Simulation summary

Compound, Symmetry, System, Functional, Remark, Result, expt.
triclinic RuP4, -, -, DFT-r2SCAN, -, volume 15.6 Å³ per atom, volume 15.44 Å³/atom (diffraction)
Sc3O2S2, C2/m, -, linear response in r2SCAN, -, electron-phonon coupling λ 0.57, -
ordered Cd0.5Zn0.5Sb0.5As0.5(11-1) slab, #14, -, DFT-r2SCAN, -, surface energy 0.41 J/m², -
Fe2Mo3O8, #186, -, r2SCANh, -, net magnetic moment 0.00 μB per atom, -
rhombohedral Sb, R-3m, -, r2SCAN+rVV10, -, net magnetic moment 0.00 μB per atom, -
ordered Mg0.5Cd0.5Sb2, #20, -, r2SCAN+rVV10, -, formation energy -0.07 eV per atom, -
IrP2, #14, -, Boltzmann equation in r2SCAN, -, "share of the lattice thermal conductivity that is tunnelling between modes at 300 K by the Boltzmann equation in r2SCAN 0.17 %; ratio of the best direction's lattice thermal conductivity to the worst's at 300 K by the Boltzmann equation in r2SCAN 1.13; lattice thermal conductivity in its worst direction at 300 K by the Boltzmann equation in r2SCAN 49.56 W/(m K); mean width of the phonons, as a share of their frequency, at 300 K by the Boltzmann equation in r2SCAN 0.32 %; mean lattice thermal conductivity in r2SCAN at 300 K 53.5 W/(m K)", -
As2Se2S, R-3m, -, QSGW with the vertex, -, band gap by QSGW with the vertex 0.85 eV; least direct gap by QSGW with the vertex 0.85 eV, "As2Se2S (amorphous): optical gap 1.62 eV (298 K, glass; edge at 15% transmission, 0.178 cm thick (absorption about 8 cm-1), optical transmission)"
Sc3Ni3Si, #63, -, DFT-r2SCAN, -, density 5.10 g/cm³; energy above competing phases 51 meV/atom; cohesive energy 5.00 eV/atom; states at Fermi level 0.57 per eV per atom, -
rock-salt HgSe, -, -, DFT-r2SCAN, -, volume 23.6 Å³ per atom, HgSe (F-43m): volume 28.15 Å³/atom (diffraction)
Hf2Pt4InSn, #164, -, DFT-r2SCAN, -, bulk modulus 187 GPa, -
SrNdGaO4, #63, -, DFT-r2SCAN, 4f moments left out, net magnetic moment 0.00 μB per atom, -
MgMnO3, R-3, temperature: 300, "Boltzmann equation in PET-OMat, on a structure that the potential relaxed and DFT didn't", without scattering by spins, mean lattice thermal conductivity at 300 K by the Boltzmann equation in a learned potential 17.89 W/(m K); lattice thermal conductivity in its best direction at 300 K by the Boltzmann equation in a learned potential 19.65 W/(m K); lattice thermal conductivity in its worst direction at 300 K by the Boltzmann equation in a learned potential 14.37 W/(m K); ratio of the best direction's lattice thermal conductivity to the worst's at 300 K by the Boltzmann equation in a learned potential 1.37; mean lattice thermal conductivity with one isotope of each element at 300 K by the Boltzmann equation in a learned potential 18.12 W/(m K); lattice thermal conductivity along a at 300 K by the Boltzmann equation in a learned potential 19.65 W/(m K), -
CdSn3GeTe4Se, #156, -, r2SCANh, -, net magnetic moment 0.00 μB per atom, -
Na2TiF6(11-26) slab, #146, -, DFT-r2SCAN, -, surface energy 0.33 J/m², -
NaLa3GeTe3, Pm-3m, -, r2SCAN+rVV10, -, net magnetic moment 0.00 μB per atom, -
KCa3GaAl2Ge3O14, #1, -, r2SCAN+rVV10, -, bulk modulus 92 GPa, -
La2AlBr3, P-3m1, (0001) surface, DFT-r2SCAN, -, work function 3.49 eV, -
half-Heusler MgPtSn, -, -, DFT-r2SCAN, -, contrast of the reflectance between polarisations at 633 nm 0 points; mean ε2 of the transitions between bands from 800 to 2500 nm 21.0; mean absorption of a small sphere in water from 700 to 1350 nm 2.1 μm² per μm³; mean absorption of a small sphere in water from 400 to 700 nm 42.2 μm² per μm³, -
Tl2Pd3PtSe6, #166, -, DFT-r2SCAN, -, net magnetic moment 0.00 μB per atom, -
YAgS2, #156, carriers: holes, "a thermal average over PBEsol's bands (fitted to HSE06's, with spin-orbit coupling)", -, holes' conductivity mass on HSE06's bands 1.102 mₑ, -
ScZr2N3, #194, -, r2SCAN+rVV10, -, shear modulus 157 GPa; Young's modulus 387 GPa, -
LiBiS2, P3m1, -, DFT-r2SCAN, -, static dielectric constant 43.8, -
(NO)(PF6), #160, -, the Bethe-Salpeter equation for an X-ray absorption spectrum (on r2SCAN's bands), -, cross-section at the first peak of the O K edge by the Bethe-Salpeter equation 10.58 Mb, -
Nb2MoTcB6(113) slab, #38, -, DFT-r2SCAN, -, surface energy 2.27 J/m², -
VF2, #61, -, DFT-r2SCAN, -, formation energy -3.01 eV per atom, -
ScIr2Al, #225, -, DFT-PBEsol, -, computed band gap 0.00 eV, -
BiInGe2Te6, #146, temperature: 300, r2SCAN+rVV10, -, lattice thermal conductivity along c at 300 K by the Boltzmann equation in r2SCAN 0.62 W/(m K), -
BaAu2SnS4, #23, -, DFT-HSE06, -, computed band gap 1.51 eV, -
NaAgIn2Se2S2, R-3m, -, DFT-r2SCAN, -, formation energy -0.76 eV per atom, -
Ba2HgSbO6, #225, -, DFT-r2SCAN, -, formation energy -1.89 eV per atom, -
La2Si2As2P3H(100) slab, #4, -, DFT-r2SCAN, -, surface energy 0.67 J/m², -